Simulation summary

| Formula | Symmetry | System | Method | Atomic volume [Å³ per atom] | expt. |
|---|---|---|---|---|---|
| rocksalt MgO | - | +1.2% biaxial strain in the (110) plane | rigid-ion Morse (force field) | 9.7 | unstrained MgO (Fm-3m): volume 9.34 Å³/atom (296 K, diffraction) |
| Sn₂Cu₂Co | P3m1 | at 16 GPa | MACE-MPA-0 (machine-learned potential) | 14.9 | - |
| WRuO₄ | I4₁md | - | LDA | 10.6 | - |
| Al₃Rh₄W | P4/mmm | - | HSE12+SOC | 13.3 | - |
| Na2InNbO4 | I-42m | - | GGA-PBEsol | 16.2 | - |
| LiCsO₂Cl | Cm | - | GGA-PBEsol | 23.2 | - |
| CuYBaSe₃ | Cmcm | -2% biaxial strain in the (001) plane | PET-MAD-S 1.6 (machine-learned potential) | 25.2 | - |
| TiPdNiSi | F-43m | - | MACE-MPA-0 (machine-learned potential) | 13.5 | - |
| ThHfCl₈ | I-4m2 | +1.5% biaxial strain in the (110) plane | PET-OMat-S (machine-learned potential) | 26.4 | - |
| cinnabar-type CdTe | P3121 | +0.5% uniaxial strain along [1-100] | Stillinger-Weber (force field) | 32.6 | unstrained CdTe (F-43m): volume 34.01 Å³/atom (diffraction) |
| GeBi₂Te₄ | R3m | - | r²SCAN+rVV10 | 33.1 | GeBi2Te4 (R-3m): volume 29.61 Å³/atom (diffraction) |
| Zn₃BeTe₄ | Pm | - | MACE-MPA-0 (machine-learned potential) | 28.1 | - |